Computed values

Q: What does MACE-MPA-0 (machine-learned potential) give for Mn₂FeAl (P4/mmm, tetragonal) (remark: doubtful: it relaxed to a cell whose proportions differ from the given one's by over 8%; without LO-TO splitting)?
A: The highest-frequency Γ mode without LO–TO splitting is 323 cm-1.

Q: What does HSE give for SrCaRh2Zn (Imm2) (remark: without LO-TO splitting)?
A: The highest-frequency Γ mode without LO–TO splitting is 216 cm-1.

Task: estimate the r²SCAN result for TaNi₅ (P6̄2m, hexagonal) (-1.5% uniaxial deformation along [0001]) (remark: without LO-TO splitting).
Answer: highest-frequency Γ mode without LO–TO splitting 311 cm-1

Task: estimate the GGA-PBEsol result for Ga₄Al₃NP₆ (R3m, rhombohedral) (remark: without LO-TO splitting).
Answer: highest-frequency Γ mode without LO–TO splitting 590 cm-1

Task: estimate the HSE result for TaPd₂Al (P4/mmm, tetragonal) (+1% (001) biaxial strain) (remark: without LO-TO splitting).
Answer: highest-frequency Γ mode without LO–TO splitting 284 cm-1

Task: estimate the GGA-PBEsol result for Cs₂SrMgI₂Br₄ (I4/mmm, tetragonal) (remark: without LO-TO splitting).
Answer: highest-frequency Γ mode without LO–TO splitting 236 cm-1

Q: What does GGA-PBEsol give for BeMg₃Te₄ (I4̄2m, tetragonal) (remark: without LO-TO splitting)?
A: The highest-frequency Γ mode without LO–TO splitting is 429 cm-1.

Task: estimate the r²SCAN result for Ti₃SnC (Pm3̄m, cubic) (remark: without LO-TO splitting).
Answer: highest-frequency Γ mode without LO–TO splitting 615 cm-1

Task: estimate the GGA-PBEsol result for Ba₂PbS₃ (P3̄m1, trigonal) (remark: without LO-TO splitting).
Answer: highest-frequency Γ mode without LO–TO splitting 234 cm-1

Task: estimate the r²SCAN result for SrAl₂As₂ (P6₃/mmc, hexagonal) (remark: without LO-TO splitting).
Answer: highest-frequency Γ mode without LO–TO splitting 423 cm-1

Task: estimate the r²SCAN result for Fr₅CuO₂Se (P4/mmm, tetragonal) (remark: without LO-TO splitting).
Answer: highest-frequency Γ mode without LO–TO splitting 612 cm-1

Task: estimate the EAM (force field) result for Zr₂AgCu (P4mm, tetragonal) (remark: without LO-TO splitting).
Answer: highest-frequency Γ mode without LO–TO splitting 202 cm-1

Q: What does GGA-PBEsol give for MgCdHgTe₃ (P4̄m2, tetragonal) (remark: without LO-TO splitting)?
A: The highest-frequency Γ mode without LO–TO splitting is 272 cm-1.

Q: What does r²SCAN give for Mg6TiO8 (Fm-3m) (-0.75% uniaxial strain along [001]) (remark: without LO-TO splitting)?
A: The highest-frequency Γ mode without LO–TO splitting is 673 cm-1.

Task: estimate the r²SCAN result for Ca₂AuO₂Br (R3̄m, rhombohedral) (remark: without LO-TO splitting).
Answer: highest-frequency Γ mode without LO–TO splitting 603 cm-1

Task: estimate the r²SCAN result for HfSiO₄ (P4̄2₁m, tetragonal) (remark: without LO-TO splitting).
Answer: highest-frequency Γ mode without LO–TO splitting 888 cm-1
Measurements on HfSiO4 (I41/amd) find a highest zone-centre phonon of 1018 cm⁻¹ (Raman spectroscopy).

Task: estimate the GGA-PBEsol result for Ca₂PdAuP₂ (P6̄m2, hexagonal) (remark: without LO-TO splitting).
Answer: highest-frequency Γ mode without LO–TO splitting 311 cm-1

Task: estimate the SevenNet-l3i5 (machine-learned potential) result for BaGa₂O₄ (I4₁/a, tetragonal) (remark: without LO-TO splitting).
Answer: highest-frequency Γ mode without LO–TO splitting 623 cm-1

Q: What does GGA-PBEsol give for foordite SnNb₂O₆ (-4.5% (001) biaxial strain, out-of-plane dimension fixed) (remark: without LO-TO splitting)?
A: The highest-frequency Γ mode without LO–TO splitting is 925 cm-1.

Task: estimate the r²SCAN result for In3AlN4 (Amm2) (remark: without LO-TO splitting).
Answer: highest-frequency Γ mode without LO–TO splitting 640 cm-1

Q: What does DFT-LDA give for LiZn₂GaS₄ (I4̄2m, tetragonal) (remark: without LO-TO splitting)?
A: The highest-frequency Γ mode without LO–TO splitting is 432 cm-1.

Task: estimate the r²SCAN result for KCoO2 (P4/nmm) (-1% biaxial strain in the (001) plane) (remark: not the ground state; without LO-TO splitting).
Answer: highest-frequency Γ mode without LO–TO splitting 779 cm-1

Q: What does r²SCAN give for MgSc₂Se₂Te₂ (P1, triclinic) (at the lattice parameters of MgGa₂Se₂Te₂) (remark: without LO-TO splitting)?
A: The highest-frequency Γ mode without LO–TO splitting is 315 cm-1.

Q: What does PET-MAD-S 1.6+D3(BJ) (machine-learned potential) give for RbBaHgSb (F4̄3m, cubic) (remark: without LO-TO splitting)?
A: The highest-frequency Γ mode without LO–TO splitting is 101 cm-1.